NKN (Imm2, No. 44) | DFT (r2SCAN) | net magnetization: 0.00 μB/atom
CsCuO (Pnma, No. 62) | DFT (r2SCAN) | V/N: 25.5 A^3/atom; vs experimental value: CsCuO (Ama2): volume 25.60 Å³/atom (diffraction)
Hf$_{2}$Ta$_{5}$Ag (P4/mmm, No. 123) | DFT (r2SCAN) | net magnetization: 0.00 μB/atom
KCuCO$_{3}$ (P2$_{1}$/m, No. 11) | hybrid DFT (HSE06) | calculated minimum direct band gap: 3.31 eV
SrPdCd$_{2}$ (Cmcm, No. 63), wavelength: 532, thickness: 10 | DFT-PBEsol | chroma C*: 11 | solar absorptance of a flat surface: 33 % | visible light transmission (VLT) at 10 nm film thickness: 41 % | width of the energy window where the principal components of Re ε differ in sign: 0.00 eV | 532 nm reflectivity contrast between light polarizations: 11 points
palladium(II) oxide chloride (I4$_{1}$/amd, No. 141) | rev-vdW-DF2 | formation enthalpy: -0.55 eV per atom
potassium hexafluoroplatinate (P$\bar{3}$m1, No. 164) | DFT (r2SCAN) | ρ: 4.88 g/cm³ | decomposition energy (negative if stable): -73 meV atom⁻¹ | E$_{coh}$: 3.79 eV per atom
gallium(II) oxide (Imm2, No. 44) | r2SCAN+rVV10 | V/N: 15.1 A^3/atom